Simulation summary

hybrid DFT (HSE06) predicts that Ni₄Ag₅Cu in P4/mmm has a calculated bandgap of 0.00 eV.
DFT (PBEsol) predicts that CdC₂N₂S₂ in C2/c (keeping the CaC₂N₂S₂ lattice) has a calculated bandgap of 1.44 eV.
hybrid DFT (HSE06) predicts that Hf₃Cr₂In₃ in Immm (ISPIN = 1) has a calculated bandgap of 0.00 eV.
hybrid DFT (HSE06) predicts that BaRhPb3 in I4mm has a calculated bandgap of 0.00 eV.
ωB97X predicts that NaLiZnTe₂ in P3m1 (+3% equibiaxial strain in (0001)) has a calculated bandgap of 5.60 eV.
HSE12 gives La3SnN2 in I4/mmm a calculated bandgap of 0.00 eV.
B3PW91 gives Zn₃S₂Se in P6₃mc (at a pressure of 4 GPa) a calculated bandgap of 3.37 eV.
hybrid DFT (HSE06) predicts that Ru₆Ag₆CuNi₃ in Fmm2 (+2.25% shear deformation between [001] and [100]) has a calculated bandgap of 0.00 eV.
r2SCAN+SOC gives Lu₂Br₅ in P2₁/m (+3% [010] uniaxial strain, lateral dimensions fixed) a calculated bandgap of 0.00 eV.
r2SCAN+SOC predicts that ordered Hf₁.₅Ti₀.₅CrSi₂ in Amm2 (+2% [100] uniaxial strain, lateral dimensions fixed) has a calculated bandgap of 0.00 eV.
GW (G₀W₀@r2SCAN) predicts that tetragonal Zn₃P₂ has a calculated bandgap of 0.99 eV. Experimentally, Zn3P2 (P42/nmc) has a band gap of 1.5 eV (tetragonal, direct).
hybrid DFT (HSE06) gives Ni₃In in P6₃/mmc a calculated bandgap of 0.00 eV. Measurements on it find a band gap of 0 eV (a metal, no gap).
hybrid DFT (HSE06) predicts that TiSn₂O₆ in P3̄1m (keeping the ZrSn₂O₆ lattice) has a calculated bandgap of 3.55 eV.
HSE06+D3 gives SbAs₃Se₆ in P2₁/m (-0.8% axial strain in the [100] direction) a calculated bandgap of 0.90 eV.
hybrid DFT (HSE06) gives ordered NaBa₀.₅Sr₀.₅BO₃ in Cm (+1% equibiaxial strain in (100)) a calculated bandgap of 5.35 eV.
DFT (PBEsol) gives Pd₄PtS in C2/m a calculated bandgap of 0.00 eV.